Simulation summary

Formula, Space group, System, Theory, Remark, Result, expt.
TcSi, P213, "Pb substituting for Si, 1 in 16", r2SCAN-L, doubtful: it includes the strain energy of another functional's geometry, substitution energy E_sub 3.42 eV, -
hexagonal perovskite Ba5Ta4O15, -, "scandium substitutional on tantalum (Sc(Ta)) (3-fold site), 1/4 substitution", hybrid DFT (HSE06), -, calculated widest gap in the density of states around E_F 1.918 eV; calculated E_LUMO − E_HOMO 0.967 eV; cell spin magnetic moment 2 μ_B; highest spin moment of any atom 0.567 μ_B, "undoped Ba5Ta4O15 (P-3m1): band gap 3.98 eV (powder, UV-vis diffuse reflectance)"
Ca2LaAlN, P4/mmm, "neutral Al vacancy, 30-atom cell, from the pure elements", r2SCAN+SOC, -, defect formation energy 0.82 eV, -
orthorhombic Sc4HfN5 (010) surface, Immm, thickness t = 4.5 Å, hybrid DFT (HSE06), -, calculated E_g 0.00 eV, -
triclinic Rb2Hg3Sn2S8, P-1, -, r2SCAN+D3(BJ)-ATM, -, harmonic mean of the directional hole effective masses 1.287 m0, -
LiCaMgSiN3, C2/m, "C substituting for N (4-fold site), 1 in 12", hybrid DFT (HSE06), -, length of lattice vector a 5.555 Å; unit-cell parameter b 9.907 Å; cell length c 6.032 Å; ⟨d_NN⟩ at the dopant site 1.811 Å; lattice volume change on a per-atom basis 1.958 %, -
TaW3S5Te3, Pm, "neutral Ta-on-Te antisite (site 2 of 3), 24-atom cell, from the pure elements", r2SCAN+SOC, doubtful: it includes the strain energy of another functional's geometry, defect formation energy 2.82 eV, -
Pb2CdSe2Te, P-3m1, "neutral Cd vacancy, 24-atom cell", BEEF-vdW, -, calculated widest gap in the density of states around E_F 0.643 eV; calculated E_LUMO − E_HOMO 0.000 eV, -
rhombohedral Cd3ZnS4 (11-20) surface, R3m, thickness t = 6.0 Å, hybrid DFT (HSE06), -, calculated E_g^dir 2.851 eV, -
orthorhombic CoPt5 (010) surface, Cmmm, thickness t = 17.4 Å, N12, -, mean density of states in a window of roughly ±0.2 eV centred on E_F 1.419 states/eV per atom; spin polarization near the Fermi level -27.49 %; highest spin moment of any atom 1.940 μ_B, -
trigonal Li3CeSb2, P-3m1, "cadmium substitutional on lithium (Cd(Li)) (7-fold site), 1/27 substitution", r2SCAN+SOC, "doubtful: the moment doesn't fit the electron count, so bands are partly filled on this k-mesh", cell spin magnetic moment 8.947 μ_B; highest spin moment of any atom 0.995 μ_B; highest atom-resolved orbital moment m_L in absolute value 0.207 μ_B, -
rhombohedral CdCN2 (11-20) surface, R-3m, thickness t = 12.3 Å, sX-LDA, -, conduction band minimum below the vacuum level 2.78 eV, -